DFT results

## Hf2SSe3 (P-1)
B3LYP results
computed bandgap: 1.60 eV
measured: Hf2SSe3 (alloy, P-3m1): band gap = 1.35 eV (300 K, optical absorption edge)

## trigonal TaNb2N3 (P31m, trigonal), constrained to the TaW2N3 lattice
HSE06 hybrid DFT results
D(E) averaged from about 0.4 eV below to about 0.4 eV above E_F: 0.207 states/eV per atom

## rhombohedral Te2As2Se (R-3m, rhombohedral)
PBEsol+D3 results
bulk modulus B_0: 54 GPa

## hexagonal TiZnAl (P-6m2, hexagonal)
optPBE-vdW results
D(E) averaged from about 0.2 eV below to about 0.2 eV above E_F: 0.491 states/eV per atom
average Fermi velocity: 3.322 10⁵ m/s
orientationally averaged unscreened plasma frequency: 3.141 eV
intraband plasma frequency ω_p (E ∥ ab): 1.985 eV
c-axis Drude plasma frequency: 4.661 eV
direction-averaged ρλ: 18.89 10⁻¹⁶ Ω m²

## cubic Ir7In (Fm-3m, cubic)
HSE06 hybrid DFT results
computed bandgap: 0.00 eV

## rhombohedral Ba2SrIn4O9 (R32, rhombohedral)
DFT (PBEsol) results
bulk modulus B_0: 116 GPa

## monoclinic In5P2As2Sb (Cm, monoclinic), +1.6% strain applied along the [100] axis
PET-OMAD-S (machine-learned potential) results
lowest q = 0 optical phonon frequency ν_opt (minus sign if imaginary): 40.35 cm^-1

## HfFe5 (F-43m)
r2SCAN meta-GGA results
remark: without LO-TO splitting
highest Γ-point phonon frequency: 409 cm^-1

## trigonal In4P2AsSb (P3m1, trigonal)
GFN1-xTB (tight binding) results
remark: without LO-TO splitting
highest Γ-point phonon frequency: 332 cm^-1

## Ta2WO8 (Cm), +2.25% biaxial strain in the (001) plane, other dimensions held
HSE06 hybrid DFT results
remark: doubtful: the cell isn't fully relaxed
lowest q = 0 optical phonon frequency ν_opt (minus sign if imaginary): -331.2 cm^-1

## trigonal ZrPt2S2Te4 (P3m1, trigonal)
DFT-LDA results
cell volume per atom: 22.4 A^3/atom

## trigonal ordered ZnS0.25Te0.75 (P3m1, trigonal)
r2SCAN meta-GGA results
lowest q = 0 optical phonon frequency ν_opt (minus sign if imaginary): 35.80 cm^-1

## tetragonal Ti2TaRh (P4/mmm, tetragonal)
PET-OMat-S (machine-learned potential) results
cell volume per atom: 16.2 A^3/atom

## monoclinic PdAuZn10 (C2/m, monoclinic)
HSE06 hybrid DFT results
lowest q = 0 optical phonon frequency ν_opt (minus sign if imaginary): 51.37 cm^-1

## cubic NiAu3In8 (Pm-3m, cubic)
r2SCAN meta-GGA results
mass per unit volume: 9.629 g/cm³
mean NN distance: 2.723 angstrom
unit cell dimension a: 6.467 angstrom
average bond length from Au to its 8 closest atoms: 2.841 angstrom
average bond length from Ni to its 8 closest atoms: 2.683 angstrom

## tetragonal Sr2GaO3H (I4mm, tetragonal)
r2SCAN meta-GGA results
remark: without LO-TO splitting
highest Γ-point phonon frequency: 932 cm^-1

## cubic AlPd3 (Pm-3m, cubic)
vdW-DF-cx results
D(E) averaged from about 0.2 eV below to about 0.2 eV above E_F: 0.794 states/eV per atom
average Fermi velocity: 3.581 10⁵ m/s

## monoclinic BaSnS3 (C2/m, monoclinic)
SevenNet-l3i5 (machine-learned potential) results
cell volume per atom: 26.8 A^3/atom

## tetragonal IrNiSi4 (P4/mmm, tetragonal)
HSE06 hybrid DFT results
computed bandgap: 0.00 eV

## tetragonal ordered Sr2Sb0.5As0.5 (P4/mmm, tetragonal)
DFT-LDA results
formation energy from the elements: -0.90 eV atom⁻¹

## PtMnSe4 (P2/m)
r2SCAN+rVV10 results
remark: not the ground state
largest atomic spin magnetic moment: 3.479 μ_B

## monoclinic LaHgHfP3 (P21/m, monoclinic), constrained to the LaHgHfAs3 lattice
HSE06 hybrid DFT results
computed bandgap: 0.00 eV

## tetragonal LiBaAgVSe4 (I-4, tetragonal)
r2SCAN meta-GGA results
D(E) averaged from about 0.2 eV below to about 0.2 eV above E_F: 0.386 states/eV per atom
near-E_F spin polarization: 99.81 %
largest atomic spin magnetic moment: 1.184 μ_B

## hexagonal AuLaO2 (P63/mmc, hexagonal)
r2SCAN+D4 results
lowest q = 0 optical phonon frequency ν_opt (minus sign if imaginary): -87.37 cm^-1